Computed values

## delafossite CuFeO2 (space group R-3m)
r²SCAN+D3 results
remark: the highest of several in any direction; with HSE06's ε∞
LO phonon frequency at Γ: 714 cm-1

## Th2S3 (space group Pnma)
MS2 results
cell volume per atom: 22.9 Å³ per atom
observed: volume = 23.61 Å³/atom (diffraction)

## alpha-Zr
BEEF-vdW results
C33: 167 GPa
C44: 27.7 GPa
C66: 44.0 GPa
observed: C33 = 165 GPa (hcp, single crystal), C44 = 32 GPa (hexagonal, single crystal, 293 K), C66 = 43.2 GPa (α, single crystal, 73 K)

## BiPS4 (space group Ibca)
HSE06 results
theoretical E_gap: 2.48 eV

## ZrSe3 (space group P2_1/m)
revPBE results
lattice parameter along the a axis: 5.562 Å
lattice parameter b: 3.805 Å
cell length c: 12.209 Å
β: 90.30 deg
observed: a = 5.415, b = 3.753, c = 9.473 Å (295 K, powder X-ray diffraction, on the paper's own axes)

## DyVO4 (space group I41/amd)
vdW-DF2 results
shear modulus (isotropic average): 49.5 GPa
E_iso: 131 GPa
orientation-averaged Poisson's ratio: 0.326
C11: 232 GPa
C12: 42.9 GPa
C13: 78.9 GPa
observed: C11 = 242 GPa, C12 = 50 GPa

## AlB2-type ZrB2 (space group P6/mmm)
B3LYP results
shear modulus (isotropic average): 231 GPa
E_iso: 523 GPa
orientation-averaged Poisson's ratio: 0.134
C11: 565 GPa
C12: 60.6 GPa
C13: 114 GPa
observed: shear modulus = 220 GPa (ceramic), Young's modulus = 500 GPa (ceramic, 298 K), Poisson's ratio = 0.144 (298 K), C11 = 567.8 GPa (single crystal, 300 K), C12 = 57 GPa (hexagonal), C13 = 121 GPa (hexagonal)

## PbAg7P3S12 (space group P2_1/c)
optB86b-vdW results
lattice parameter along the a axis: 10.806 Å
lattice parameter b: 9.769 Å
cell length c: 21.224 Å
β: 118.94 deg